Simulation summary

crystal  symmetry  case  functional  remark  result  experimental value
Cs2In2(Te4O10)(TeO3)2  P-1  -  vdW-DF2  -  heat of formation -1.41 eV/atom  -
beta-K3AlF6  I4/m  -  optB86b-vdW  -  atomic volume 15.2 Å³ per atom  -
LiH  Fm3̄m  -  LDA  -  G (polycrystalline average) 49.2 GPa; isotropic modulus of elasticity E 105 GPa; isotropic Poisson ratio ν 0.0691; C11 102 GPa; C12 10.2 GPa; C13 10.2 GPa  shear modulus = 36.5 GPa (polycrystal, 298 K, 7Li isotope, Voigt average of single-crystal constants, ultrasound), Young's modulus = 79.3 GPa (polycrystal, 298 K, 7Li isotope, Voigt average of single-crystal constants, ultrasound), Poisson's ratio = 0.08 (polycrystal, 298 K, 7Li isotope, ultrasound), C11 = 63.6 GPa (single crystal, ultrasonic sound velocity), C12 = 15 GPa (single crystal, ultrasonic)
wolframite-type MgWO4  P2/c  -  LDA  -  heat of formation -2.77 eV/atom  formation enthalpy = -366.3 kcal/mol (298 K)
BIBO (BiB₃O₆)  -  -  LAK  -  calculated minimum direct band gap 4.80 eV  -
colquiriite LiCaAlF₆  -  -  B3LYP  -  calculated minimum direct band gap 10.27 eV  band gap = 12.65 eV (Li2ZrF6 type)
LiN₃  C2/m  -  SCAN  -  heat of formation -0.18 eV/atom  formation enthalpy = 2.6 kcal/mol (298 K)
Mg2Si  Fm-3m  -  PBE0  -  length of lattice vector a 6.331 Å  a = 6.34 Å (300 K)
TlAsSe₂  P2₁/c  -  RPBE  it relaxed far from the starting structure  heat of formation -0.25 eV/atom  -
Fe₂MnGa  Fm3̄m  -  revPBE  -  length of lattice vector a 5.722 Å  -
Eu2W3O12  C2/c  -  B3LYP  of the electrons alone, at long wavelengths  real part of the refractive index 1.93; linear birefringence 0.0484  -
Ni₂B  I4/mcm  -  BLYP  -  heat of formation -0.16 eV/atom  formation enthalpy = -63.8 kJ/mol, or -0.22 eV/atom (tetragonal, 298 K)
B1 ThC  -  -  r2SCAN0  -  atomic volume 19.4 Å³ per atom  -
UB4  P4/mbm  -  r²SCAN  -  length of lattice vector a 7.096 Å; cell parameter along the c axis 4.013 Å  a = 7.08, c = 3.98 Å (D1e)
Cr₂GeC MAX phase  -  -  PBE0  -  length of lattice vector a 3.022 Å; cell parameter along the c axis 12.445 Å  a = 2.95 Å (powder, X-ray diffraction)
A15 Nb₃Sn  -  -  HSE06  -  atomic volume 18.4 Å³ per atom  volume = 18.42 Å³/atom (diffraction)
tetragonal AgInS₂  -  -  HSE06  -  calculated minimum direct band gap 1.52 eV  band gap = 1.87 eV (chalcopyrite, 300 K)
triclinic CuWO₄  -  -  optB86b-vdW  -  site-resolved spin magnetic moment of Cu 0.55 μB  ordered moment = 0.67 μB (for Cu)
HoAu₂  I4/mmm  -  vdW-DF2  -  heat of formation -0.96 eV/atom  -
hcp Tc  P6₃/mmc  -  PBE  -  C33 547 GPa; C44 122 GPa; C66 129 GPa  -
Li₂GeO₃  Cmc2₁  -  vdW-DF-cx  without LO-TO splitting  highest optical phonon frequency at Γ 789 cm-1  -
chalcopyrite ZnGeAs2  I-42d  on the r2SCAN structure  an optimally tuned hybrid with spin-orbit coupling  -  calculated bandgap 0.90 eV  band gap = 1.15 eV
orthorhombic CaZrO₃  Pnma  -  LAK  -  heat of formation -3.61 eV/atom  formation enthalpy = -1766.9 kJ/mol (298 K)
orthorhombic As₂O₅  -  -  HSEsol  -  length of lattice vector a 4.605 Å; unit-cell edge length b 8.434 Å; cell parameter along the c axis 8.627 Å  a = 4.626, b = 8.449, c = 8.646 Å (diffraction, on the paper's own axes)
Ba₂YCu₄O₈ (Y124)  -  -  r2SCAN, Reuss's bound, as under hydrostatic pressure  -  compression modulus 111 GPa  bulk modulus = 112 GPa (powder, fitted with B' = 8, high-pressure X-ray diffraction)
Ca₂CuO₃  Immm  -  PBE0  -  site-resolved spin magnetic moment of Cu 0.65 μB  ordered moment = 0.09 μB (quasi one-dimensional corner-sharing Cu-O chain structure, single crystal, for Cu, zero-field muon spin relaxation)
orthorhombic CsPbBr3  Pnma  on the r2SCAN+rVV10 structure  G₀W₀@r2SCAN  -  calculated minimum direct band gap 3.67 eV  -
RhAs₃  Im3̄  -  PET-OMat, Reuss's bound at 300 K, on a structure that the potential relaxed and DFT didn't  -  compression modulus 110 GPa  bulk modulus = 130 GPa (skutterudite)
rock-salt SmS  Fm-3m  4f electrons in the valence  RPBE  -  C11 118 GPa; C13 12.0 GPa; C33 118 GPa; C44 28.1 GPa; C66 28.1 GPa  C11 = 120 GPa (cubic), C44 = 25 GPa (cubic)
BaFeF4  Cmc21  -  r2SCAN+D4  -  heat of formation -3.31 eV/atom  -
CdSiP2  I-42d  -  r²SCAN  -  heat of formation -0.29 eV/atom  formation enthalpy = -108.8 kJ/mol
monoclinic NaNiO₂  -  -  BEEF-vdW  -  length of lattice vector a 5.524 Å; unit-cell edge length b 2.873 Å; cell parameter along the c axis 5.652 Å; lattice angle β 111.69 °  a = 5.319, b = 2.845, c = 5.583 Å (Rietveld refinement of powder X-ray and neutron diffraction, on the paper's own axes)